* YSnSbS4 (I-4m2): DFT-PBE ρ_calc 4.328 g/cm³, average nearest-neighbor distance 2.739 Å, unit cell dimension a 5.595 Å, cell length c 11.22 Å, avg. NN distance at the Y site (6 neighbors) 2.778 Å
* Al3PAs2 (P3m1), using the Ga3PAs2 cell parameters: DFT-PBEsol (remark: without LO-TO splitting) highest-frequency Γ mode without LO–TO splitting 433 1/cm
* NiFeS2 (Fd-3m): DFT (LDA) near-Fermi-level density of states (DOS, window half-width ≈ 0.4 eV) 0.999 states/eV per atom, degree of spin polarisation around EF -41.45 %, maximum site-projected spin moment 2.343 Bohr magnetons
* Sr2CaHf2O7 (I4mm), at 3 GPa: DFT-PBE V/N 14.3 A^3/atom
* Zr2CrB2 (P4/mbm), on the lattice of Nb2CrB2: DFT-PBE average nearest-neighbor distance 2.149 Å, avg. NN distance at the Zr site (6 neighbors) 2.412 Å
* GaSe, two-dimensional (2D) nanosheet, -1% uniaxial strain along the shortest lattice vector: DFT (r2SCAN) E_strained − E_unstrained 0.826 meV per atom, 2D uniaxial stress σ (positive in tension) -0.796 N/m
* Tl2Te5 (I4/m): DFT-PBE computed Eg (direct) 0.371 eV
* Pb4SSe3 (I4/mmm): DFT-PBEsol ρ_calc 8.286 g/cm³, average nearest-neighbor distance 2.993 Å, unit cell dimension a 6.009 Å, cell length c 24.37 Å
* VNb3Ti2N6 (Cm), under biaxial strain of -1% in the (001) plane: DFT-PBE distance from nitrogen to the furthest atom in its first coordination sphere 2.273 Å, out-of-plane strain ε⊥ for the (001) orientation 0.727 %
* GaAl2B3N6 (Cm), +1.5% uniaxial strain along [100]: DFT-PBEsol conduction-band effective mass 0.59 mₑ
* In3I2Br (P-6m2): DFT-PBE (remark: doubtful) ε∞ (isotropic average) 6.218
* YReOs2Si2 (Cmmm): PET-OMat-S (machine-learned potential) V/N 16.5 A^3/atom
* BaSnHf2O6 (Pmm2): GLLB-SC (remark: doubtful) harmonic average of the effective mass of holes over crystal directions 2.201 mₑ
* CaBe2Ge2-type Pt2SrAs2, uniaxial [100] strain of -0.75%: DFT-PBEsol (remark: doubtful: the k-mesh, or the interpolation on it, may be too coarse) near-Fermi-level density of states (DOS, window half-width ≈ 0.2 eV) 0.624 states/eV per atom
* WNb2 (P-3m1), +1% biaxial strain in the (0001) plane: DFT-PBE near-Fermi-level density of states (DOS, window half-width ≈ 0.2 eV) 0.932 states/eV per atom, E_strained − E_unstrained 1.785 meV per atom, average of the two in-plane principal stresses (tension taken as positive) 1.618 GPa
* ZrN (P-6m2): DFT-PBEsol ρ_calc 7.228 g/cm³, average nearest-neighbor distance 2.304 Å, unit cell dimension a 3.106 Å, cell length c 2.894 Å, shortest Zr nearest-neighbor distance 2.304 Å; vs lab value: ZrN (fcc, Fm-3m): density 7.09 g/cm³
* InFe4Ti2As (R-3m): MACE-MPA-0 (machine-learned potential) V/N 13.1 A^3/atom
* AlGa4BiN6 (P3m1): DFT (r2SCAN) (remark: doubtful) near-Fermi-level density of states (DOS, window half-width ≈ 0.4 eV) 0.206 states/eV per atom
* PbSrTl2I6 (C2/m), under biaxial strain of -3% in the (001) plane: DFT (r2SCAN) (remark: doubtful) harmonic average of the effective mass of holes over crystal directions 0.661 mₑ
* cubic BP, uniaxial [111] strain of +3%: DFT-PBE min. optical phonon freq. at Γ (imag. as negative) 753.8 1/cm
* vacancy-ordered double perovskite PtCs2Cl6, uniaxial [111] strain of +1%: DFT-PBEsol min. optical phonon freq. at Γ (imag. as negative) 47.70 1/cm, ε∞ (isotropic average) 3.225, long-wavelength index of refraction (isotropic average) 1.796; vs lab value: PtCs2Cl6 (Fm-3m): refractive index 1.757 (on a powder)
* Sn2NiAg5 (Pmm2), at 12 GPa: DFT (LDA) unit cell dimension a 4.493 Å, b lattice parameter 5.535 Å, cell length c 4.948 Å, ρ_calc 11.28 g/cm³, average nearest-neighbor distance 2.707 Å, distance from tin to the closest atom in its first coordination shell 2.651 Å
* ordered EuSe0.5Te0.5 (R-3m): DFT-PBEsol mean carrier speed at the Fermi energy 1.445 10⁵ m/s, maximum site-projected spin moment 6.801 Bohr magnetons
* ordered Hf0.5Ti0.5Se2 (P-3m1), uniaxial [11-20] strain of +1%: r²SCAN+D3(BJ) E_strained − E_unstrained 0.748 meV per atom, stress along the uniaxial loading direction (positive for tension) 1.141 GPa
* VPtTe4 (P2/m), +4.5% shear strain between [100] and [010]: optB88-vdW near-Fermi-level density of states (DOS, window half-width ≈ 0.2 eV) 0.617 states/eV per atom, degree of spin polarisation around EF 48.96 %, maximum site-projected spin moment 1.840 Bohr magnetons
* Pb2ZrSnO6 (P4/mmm): DFT-PBEsol computed bandgap 2.22 eV
* AlCu6Ge (Pmm2), under biaxial strain of -2% in the (100) plane: DFT (r2SCAN) V/N 11.9 A^3/atom
* SnGeO4 (F-43m): PBE0 computed bandgap 4.44 eV
* Al2LuLaO6 (I-42m), at 1.5 GPa: PBE+D3(BJ) computed Eg (direct) 3.867 eV
* SnAlCu6 (Pmm2): DFT-PBEsol near-Fermi-level density of states (DOS, window half-width ≈ 0.2 eV) 0.278 states/eV per atom
* Y2Si2O7 (P21/m): vdW-DF-cx (remark: doubtful: it includes the strain energy of another functional's geometry) formation energy from the elements -3.35 eV/atom
* Te (Pm-3m), ε_biax = +1.5% in the (110) plane, all other strains zero: DFT-PBEsol computed bandgap 0.00 eV; vs lab value: unstrained Te (P3121): band gap 0.33 eV (0 K)